Computed values

## YGa2Al3N6 (Cm)
PBEsol results
calculated direct gap Eg,dir: 2.642 eV

## ZnSnO2 (P4mm)
HSE06@PBE results
calculated band gap: 2.3 eV

## rubidium magnesium fluoride (Pm-3m)
PBEsol results
calculated band gap: 7.1 eV

## Ti2WMoSi4 (Pm), under biaxial strain of +1% in the (001) plane
PBE results
longest Mo–neighbour distance in the first coordination sphere: 2.628 angstrom
ε⊥ (normal to the (001) plane): -0.904 %

## BaMnSb2 (I4/mmm), at 1 GPa
PBE+U results
largest local spin magnetic moment μ_spin: 4.357 μB
experiment: BaMnSb2 (I4/mmm): ordered moment 3.95 μB (for Mn, at 4 K, by neutron diffraction, on a single crystal)

## scandium niobate (P-4m2), at 20 GPa
GW (G₀W₀@LDA) results
calculated band gap: 3.1 eV
experiment: ScNbO4 (monoclinic wolframite-type, P2/c) at ambient pressure: band gap 4.8 eV (powder, UV-vis diffuse reflectance)

## Ga3Al2P2Sb3 (R3m), with the lattice vectors of Ga3Al2As2Sb3
rSCAN results
calculated band gap: 0.1 eV

## CaHgF2I2 (R-3m)
LDA results
calculated band gap: 2.2 eV

## LiAgSe (P4/nmm)
PBE+D3(BJ) results
cell volume per atom: 17 Å3/atom

## zinc-blende HgSe (F-43m), +2.4% biaxial strain in the (111) plane
LDA results
softest optical mode frequency at q = 0 (negative if unstable): 126.6 cm^-1

## WMoS3Se (P3m1), +1.6% biaxial strain in (0001), no Poisson relaxation
PET-OMAD-S+D3(BJ) (machine-learned potential) results
elastic strain energy: 8.186 meV/atom
mean in-plane normal stress in the tension-positive convention: 4.636 GPa

## low cristobalite (silica)
PET-OMAD-S (machine-learned potential) results
cell volume per atom: 15 Å3/atom
experiment: volume 14.27 Å³/atom (296 K, diffraction)

## rutile HfO2 (P42/mnm)
PBEsol results
calculated direct gap Eg,dir: 3.956 eV
experiment: HfO2 (phase not stated): smallest direct gap 5.9 eV

## CaZn3O4 (C2/m)
LDA results
D_calc: 6.120 g/cm³
mean nearest-neighbour distance: 2.091 angstrom
a: 10.07 angstrom
lattice parameter b: 3.080 angstrom
lattice constant c: 5.326 angstrom
lattice angle β of the conventional cell: 99.68 deg

## Ga3AlO6 (R3)
HSE06@PBE results
calculated band gap: 4.7 eV
experiment: Al0.5Ga1.5O3 (alloy, monoclinic beta, C2/m): band gap 5.15 eV (film, XPS energy loss onset)

## Cd2ZnS2Se (Imm2), -1.6% biaxial strain in the (010) plane
PET-OMAD-S (machine-learned potential) results
cell volume per atom: 23 Å3/atom

## Ta5VC4 (P-3m1)
PET-OMat-S (machine-learned potential) results
softest optical mode frequency at q = 0 (negative if unstable): -59.55 cm^-1

## orthorhombic zinc monoantimonide (Pbca), ε = +2% along [100], all other strain components zero
r2SCAN results
softest optical mode frequency at q = 0 (negative if unstable): 42.18 cm^-1

## Ru3Cu4Al3 (Pm), at 10 GPa
LDA results
density of states N(E) averaged over approximately EF ± 0.2 eV: 0.502 states/eV per atom

## LiCrS2 (P-3m1)
r2SCAN results
remark: not the ground state
largest local spin magnetic moment μ_spin: 2.835 μB
experiment: ordered moment 2.26 μB (for Cr, powder neutron diffraction)

## Cs2MgH2F2 (I4/mmm), -1.5% uniaxial strain along [001]
PET-MAD-S 1.6 (machine-learned potential) results
cell volume per atom: 19 Å3/atom

## SrMg2Pb (P4/mmm)
rSCAN results
calculated band gap: 0.0 eV

## Hf3Nb3C4 (P3m1)
r2SCAN results
cell volume per atom: 14 Å3/atom

## MnCoAs (P4/nmm), under biaxial strain of -1% in the (001) plane
PBEsol results
ε⊥ (normal to the (001) plane): 0.636 %

## half-Heusler TiNiSn (F-43m)
PBEsol results
formation energy from the elements: -0.6 eV/atom

## Ga2SbAs (P3m1)
PBEsol results
cell volume per atom: 26 Å3/atom

## Ge2SSe3, nanosheet
PBEsol results
a: 3.506 angstrom
lattice parameter b: 6.123 angstrom
mean nearest-neighbour distance: 2.485 angstrom
distance between the outermost atomic planes: 3.049 angstrom

## In2GaSb3 (Imm2)
vdW-DF-cx results
cell volume per atom: 34 Å3/atom

## Ge11Si (P3m1)
GFN1-xTB (tight binding) results
calculated band gap: 0.0 eV

## W2Mo2S5Se3 (Pm), uniaxial [100] strain of +2.4%
PBE+D3(BJ) results
a: 5.666 angstrom
lattice parameter b: 3.185 angstrom
lattice constant c: 12.39 angstrom
D_calc: 7.104 g/cm³
mean nearest-neighbour distance: 2.437 angstrom
minimum first-shell coordination distance d_min of Mo: 2.401 angstrom

## GaAl2P2As (Imm2), shear strain of +4.5% between the [001] and [100] directions
PBE0@PBE results
calculated band gap: 2.5 eV

## hexagonal indium nitride, shear strain of +2.4% between the [0001] and [1-100] directions
PET-OMat-S+D3(BJ) (machine-learned potential) results
softest optical mode frequency at q = 0 (negative if unstable): 84.19 cm^-1